[r²SCAN+rVV10] AlGaIn2Se3Te (Cm): computed bandgap = 0.97 eV
[HSE06@PBE] PbBr2 (Cmce), sheet, 2 layers: computed bandgap = 3.45 eV; vs experiment: bulk PbBr2 (Pnma): band gap 4.1 eV (8 K, two-photon excitation spectroscopy)
[DFT-PBE] (11-20) N2W surface (P63/mmc), 5.8 Å thick: computed bandgap = 0.00 eV
[hybrid DFT (HSE06)] (11-20) Be3S2Te2Zn surface (R3m), 9.6 Å thick: computed bandgap = 2.59 eV
[DFT-PBE] RuS2 (Pnnm): computed bandgap = 0.69 eV; vs experiment: RuS2 (Pa-3): band gap 1.38 eV
[HSE06@PBE] (110) BrCs2I surface (P4/mmm), 12.4 Å thick: computed bandgap = 4.58 eV
[DFT (r2SCAN)] TaSTe (I-4m2): computed bandgap = 0.00 eV
[PBE0@PBE] Ga3PAs2 (P3m1), (11-20) surface, 7.9 Å film: computed bandgap = 2.35 eV
[PBE0@PBE] (100) LaNbO8Si2 surface (I-4m2), 10.4 Å thick: computed bandgap = 5.00 eV
[SCAN] BiSbTe3 (R3m), two-dimensional structure, layer count 2: computed bandgap = 0.47 eV
[revPBE] (110) CoNiW2 surface (Pmmm), 10.9 Å thick: computed bandgap = 0.00 eV
[DFT (r2SCAN)] (001) Ge3Y surface (Cmcm), 7.8 Å thick: computed bandgap = 0.00 eV
[DFT-PBEsol] (100) beta-GaInO3 surface, 6.4 Å thick: computed bandgap = 1.94 eV; vs experiment: bulk GaInO3 (β-Ga2O3 type, C2/m): band gap 3.3 eV (approximate)
[hybrid DFT (HSE06)] Ba2CaNBi (P4/mmm): computed bandgap = 0.15 eV
[DFT-PBE] Ge4Si (C2/m): computed bandgap = 0.26 eV; vs experiment: Ge0.8Si0.2 (diamond, random alloy, Fd-3m): band gap 0.85 eV (300 K)
[DFT (LDA)] Br4CsI2NaPd (I-4m2): computed bandgap = 0.00 eV
[SCAN] CdO, (110) surface slab, t ≈ 14 Å, outermost Cd atoms replaced with Mg: computed bandgap = 0.70 eV
[hybrid DFT (HSE06)] PbO (P4/nmm): computed bandgap = 2.02 eV; vs experiment: band gap 1.92 eV (α-PbO litharge, tetragonal)
[DFT (r2SCAN)] InScSe3 (P3m1): computed bandgap = 1.35 eV
[HSE03] HfSSe (P-3m1), two-dimensional structure, 1 ML: computed bandgap = 1.26 eV
[DFT-PBEsol] (11-20) CaMn2P2 surface (P-3m1), 5.6 Å thick: computed bandgap = 0.00 eV
[DFT-PBEsol] (010) Hg2STe2Zn surface (Imm2), 6.6 Å thick: computed bandgap = 0.54 eV
[DFT-PBE] Al3Cu2InNi2 (I4mm): computed bandgap = 0.00 eV
[DFT (r2SCAN)] Nb2O5 (Cmmm): computed bandgap = 1.97 eV; vs experiment: Nb2O5 (amorphous): band gap 3.4 eV